Computed values

Within r2SCAN+rVV10, PbC2O4 (space group P-1) is found to have a bulk modulus of 32 GPa.
Within r2SCAN+rVV10, Ca4BiO(BO3)3 (space group Cm) is found to have a density of 4.11 g/cm³, an energy above competing phases of 18 meV/atom and a cohesive energy of 6.15 eV/atom.
Within hybrid DFT (HSE06), yavapaiite-type BaZr(PO4)2 is found to have a calculated least direct gap of 6.20 eV.
WGa26As27 (space group F-43m) was studied in DFT (r2SCAN), where its bulk modulus equals 72 GPa.
Within r2SCANh, Ga15PN16 (space group Im-3m) is found to have a formation energy of -0.09 eV/atom.
Within DFT (r2SCAN), Ga in an interstitial position (Ga_i) in rock-salt CdS is found to have a volume that one added Ga atom takes up of 35.3 Å³ and a change of the cell's net moment with one Ga atom added of 0.00 μB.
Within the study of adsorption in HSE06+D4 (starting from r2SCAN's structures), a (0001) slab of LiAg3Au3 (space group P6_3/m) is found to have an adsorption energy of COOH by HSE06+D4 of -0.78 eV, an adsorption energy of COOH less that of HCOO by HSE06+D4 of 0.68 eV and an adsorption energy of HCOO by HSE06+D4 of -1.46 eV.
Within DFT (r2SCAN), a (111) slab of L12 GdAl3 is found to have a work function of 3.87 eV.
KNF5 (space group P-1) was studied in hybrid DFT (HSE06), where its calculated band gap equals 4.50 eV.
Within the filling of voids (r2SCAN+rVV10), Li2SnSe3 (space group Cc) (element: H) is found to have a H atoms taken up per formula unit of 1.
A (001) slab of LiScO2 (space group I4_1/amd) was studied in r2SCAN+rVV10, where its ionization energy equals 5.04 eV.
Interstitial F in Zn3BeS4 (space group R3m) was studied in the study of a defect in HSE06 (with r2SCAN's lattice and size correction), where its defect's donor level by HSE06, below the conduction-band bottom equals 2.73 eV, its defect's acceptor level by HSE06, above the valence-band top equals 1.08 eV and its defect's deepest level by HSE06, from the nearer band edge equals 1.08 eV.
Within DFT (r2SCAN), Hf3GaN (space group Cmcm) is found to have a density of 12.63 g/cm³, an energy above competing phases of -48 meV/atom, a cohesive energy of 6.53 eV/atom and a states at Fermi level of 0.47 per eV per atom.
Tb2SiO4Se (space group Pbcm) was studied in DD-RSH-CAM (remark: 4f levels left out), where its calculated excess of the least direct gap over the band gap by DD-RSH-CAM equals 0.00 eV.
K2NiF4-type Rb2ZnF4 was studied in r2SCAN+rVV10, where its calculated least direct gap equals 6.40 eV.
Within an estimate of Ce³⁺'s light (PBEsol ΔSCF and a learned potential's force constants, scaled to measurement), YSeF (space group P6_3/mmc) is found to have an estimated energy of Ce³⁺'s 5d-4f emission of 2.33 eV.
Within DFT (r2SCAN), a (102) slab of ZrTi2Co3 (space group P4/mmm) is found to have a surface energy of 2.34 J/m2.
CoNi3Ge4 (space group Pm) was studied in DFT (r2SCAN) (remark: the magnetic order is undecided), where its net magnetic moment equals 0.00 μB/atom.
Si was studied in DFT (r2SCAN), where its formation energy equals 0.00 eV/atom.
Within DFT (r2SCAN), Cs4Au7Sn2 (space group R-3m) is found to have a density of 8.69 g/cm³, an energy above competing phases of -45 meV/atom, a cohesive energy of 2.98 eV/atom and a states at Fermi level of 0.24 per eV per atom.
A (111) slab of HfPtZn2 (space group Fm-3m) was studied in DFT (r2SCAN) (remark: perhaps lowered by a distortion), where its surface energy equals 1.37 J/m2.
Ti2PtAl (space group I4/mmm) was studied in DFT (r2SCAN), where its calculated band gap equals 0.00 eV.
Within DFT (r2SCAN), ZrP4O12 (space group Pbcn) is found to have a net magnetic moment of 0.00 μB/atom.
ScIn3Se6 (space group R3) was studied in DFT (r2SCAN), where its bulk modulus equals 68 GPa.
The (010) surface of Zr3SiO (space group Cmcm) was studied in DFT (PBEsol), where its work function equals 3.58 eV.
takedaite (Ca3(BO3)2) was studied in hybrid DFT (HSE06), where its calculated least direct gap equals 6.76 eV.
Within hybrid DFT (HSE06), CaFeO(AsO4) (space group P2_12_12_1) is found to have a calculated least direct gap of 3.42 eV, a density of 4.09 g/cm³ and an energy above competing phases of 51 meV/atom.
Within G0W0 from r2SCAN (with r2SCAN's spin-orbit coupling added), Cd3BeSe4 (space group I-42m) is found to have a calculated least direct gap by G0W0 with spin-orbit coupling of 2.23 eV and a calculated excess of the least direct gap over the band gap by G0W0 with spin-orbit coupling of 0.00 eV.
A (001) slab of GeI2Cl (space group C2/m) was studied in r2SCAN+rVV10, where its surface energy equals 0.09 J/m2.
Within r2SCAN, against HSE06's band edges, Cl in an interstitial position (Cl_i) in stannite Cu2HgSnS4 is found to have a defect's donor level, below the conduction-band bottom of 0.13 eV, a defect's acceptor level, above the valence-band top of 0.55 eV and a defect's deepest level, from the nearer band edge of 0.13 eV.
Pt2NiSn (space group I4/mmm) was studied in DFT (LDA), where its formation energy equals -0.32 eV/atom.
Within DFT (r2SCAN), ScMg3Zn4 (space group P4/mmm) is found to have a net magnetic moment of 0.00 μB/atom.